{"compound": "S4SnTi", "space_group": "P3m1", "system": "at 1 GPa", "method": "PBE+rVV10L", "remark": "doubtful: the gap is so narrow that the bands may be inverted", "directionally averaged hole effective mass (harmonic mean) [mₑ]": 0.662}
{"compound": "C4Ge2HfSi5", "space_group": "Pmm2", "method": "PET-OMat-S (machine-learned potential)", "average volume per atom [Å³/atom]": 14}
{"compound": "PtRb2S2", "space_group": "Immm", "system": "-3.6% axial strain in the [100] direction", "method": "DFT (PBE)", "minimum optical phonon frequency ω_min at the Γ point (imaginary modes negative) [cm^-1]": 53.89, "mean high-frequency relative permittivity": 5.214, "n∞ (orientational average)": 2.283}
{"compound": "Cd2MnTe4Zn", "space_group": "Cm", "system": "+1% axial strain in the [100] direction", "method": "DFT (PBEsol)", "a-axis lattice constant [angstrom]": 14.93, "b-axis length [angstrom]": 4.464, "unit cell dimension c [angstrom]": 7.723, "calculated density [g cm⁻³]": 5.609, "average distance from each atom to its closest neighbor [angstrom]": 2.695, "shortest Mn–neighbor distance in the first coordination shell [angstrom]": 2.679}
{"compound": "ordered Ga0.75Al0.25P0.25As0.75", "space_group": "Pm", "method": "DFT (PBEsol)", "calculated smallest direct gap [eV]": 0.993}
{"compound": "ordered CdSe0.5S0.25Te0.25", "space_group": "Pmm2", "system": "-3% axial strain in the [100] direction", "method": "DFT (r2SCAN)", "directionally averaged hole effective mass (harmonic mean) [mₑ]": 0.498, "strain-induced change in total energy [meV atom⁻¹]": 4.063, "axial stress under uniaxial loading (tensile positive) [GPa]": -1.393}
{"compound": "Al2N7Sc5", "space_group": "C2/m", "method": "MS2", "remark": "doubtful: it includes the strain energy of another functional's geometry", "formation energy [eV atom⁻¹]": -1.8}
{"compound": "Li2SrTa2Se7", "space_group": "I4/mmm", "method": "DFT (r2SCAN)", "average volume per atom [Å³/atom]": 23}
{"compound": "perovskite KO3Ta", "method": "DFT (r2SCAN)", "average volume per atom [Å³/atom]": 13, "measured": "volume = 12.69 Å³/atom (298 K, diffraction)"}
{"compound": "Ba2O6PbZr", "space_group": "Fm-3m", "system": "+2% equibiaxial strain in (111)", "method": "DFT (PBEsol)", "average volume per atom [Å³/atom]": 15}
{"compound": "Al3AsP2", "space_group": "Imm2", "system": "with the lattice vectors of Ga3P2As", "method": "HSE06@PBE", "calculated smallest direct gap [eV]": 2.246}
{"compound": "Hf2MgO5", "space_group": "Cmcm", "method": "HSE06@PBE", "calculated bandgap energy [eV]": 6.5}
{"compound": "LaO4Ta", "space_group": "P2_1/c", "method": "DFT (r2SCAN)", "average volume per atom [Å³/atom]": 14, "measured": "LaO4Ta (Cmc21): volume = 13.61 Å³/atom (diffraction)"}
{"compound": "AlB3N4", "space_group": "Imm2", "system": "at 1.5 GPa", "method": "PBE+D3(BJ)", "longest N bond length in the first coordination shell [angstrom]": 1.566, "volumetric strain [%]": -4.371}
{"compound": "ordered MoS0.5Se1.5", "system": "ultrathin sheet, uniaxially strained in-plane by +2%, normal to a shortest lattice vector", "method": "DFT (PBE)", "strain-induced change in total energy [meV atom⁻¹]": 4.015, "uniaxial stress (tension positive) [N/m]": 2.010}
{"compound": "ordered Sn0.5Ge0.5S0.5Te0.5", "space_group": "R3m", "method": "rev-vdW-DF2", "directionally averaged hole effective mass (harmonic mean) [mₑ]": 0.146}
{"compound": "KOSeTi", "space_group": "Pmm2", "method": "DFT (PBEsol)", "mean density of states in a window of roughly ±0.2 eV centred on EF [states/eV per atom]": 0.528, "mean Fermi velocity ⟨vF⟩ [10⁵ m/s]": 1.960, "spin polarization P close to the Fermi level [%]": 95.40, "maximum atom-resolved spin moment [μ_B]": 0.570}
{"compound": "CuW", "space_group": "P4/mmm", "method": "DFT (LDA)", "mean density of states in a window of roughly ±0.2 eV centred on EF [states/eV per atom]": 0.733, "mean Fermi velocity ⟨vF⟩ [10⁵ m/s]": 5.232}
{"compound": "alpha-ClCs", "space_group": "Pm-3m", "system": "under biaxial strain of +1% in the (111) plane, other dimensions fixed", "method": "GW (G0W0@PBE)", "calculated bandgap energy [eV]": 7.8, "measured": "unstrained ClCs (ClCs type, Pm-3m): band gap = 8.3 eV (mostly low-temperature values)"}
{"compound": "epsilon-InSe", "space_group": "P-6m2", "system": "+1% biaxial strain in the (0001) plane", "method": "PET-OMAD-S+D3(BJ) (machine-learned potential)", "average volume per atom [Å³/atom]": 28}
{"compound": "C14 ScFe2", "space_group": "P63/mmc", "method": "DFT (PBEsol)", "average volume per atom [Å³/atom]": 13, "measured": "ScFe2 (Fd-3m): volume = 14.53 Å³/atom (diffraction)"}
{"compound": "ordered InSe0.5S0.5", "system": "ultrathin sheet", "method": "WC", "remark": "doubtful", "ionisation energy [eV]": 6.1}
{"compound": "BiLa2O6Ti", "space_group": "P4/mmm", "system": "at 8 GPa", "method": "DFT (PBE)", "average volume per atom [Å³/atom]": 14}
{"compound": "Sc2In2GaN5", "space_group": "R3m", "system": "+1% biaxial strain in the (0001) plane", "method": "DFT (PBEsol)", "remark": "doubtful", "directionally averaged hole effective mass (harmonic mean) [mₑ]": 0.454}
{"compound": "sphalerite (SZn)", "method": "DFT (PBE)", "calculated density [g cm⁻³]": 4.009, "average distance from each atom to its closest neighbor [angstrom]": 2.358, "a-axis lattice constant [angstrom]": 5.445, "smallest separation between any zinc atom and another atom [angstrom]": 2.358, "measured": "density = 4.088 g/cm³ (sphalerite, at STP), a = 5.41 Å (quoted from Landolt-Börnstein)"}
{"compound": "Eu2Pd7Sn9Sr2", "space_group": "P-4m2", "method": "PBE+U", "average volume per atom [Å³/atom]": 24}
{"compound": "CHfTi", "space_group": "R3m", "system": "-0.5% equibiaxial strain in (0001)", "method": "DFT (PBE)", "lattice strain Δd/d0 of the (0001) planes [%]": 0.304}
{"compound": "SnSi2O6", "space_group": "C2", "system": "+1% uniaxial strain along [001]", "method": "MACE-MPA-0 (machine-learned potential)", "strain-induced change in total energy [meV atom⁻¹]": 0.304, "axial stress under uniaxial loading (tensile positive) [GPa]": 0.657}
{"compound": "ordered Ge0.125Si0.875", "space_group": "R3", "method": "DFT (r2SCAN)", "calculated bandgap energy [eV]": 0.0}
{"compound": "CaO6PbTi2", "space_group": "P4/mmm", "method": "LAK", "formation energy [eV atom⁻¹]": -3.0}
{"compound": "In4As3P", "space_group": "P-43m", "system": "+2.4% biaxial strain in the (001) plane", "method": "DFT (r2SCAN)", "strain-induced change in total energy [meV atom⁻¹]": 7.811, "average in-plane normal stress (+ tensile, − compressive) [GPa]": 1.825}
{"compound": "CdPd", "space_group": "P-6m2", "method": "CHGNet 0.3.0 (machine-learned potential)", "compression modulus [GPa]": 106}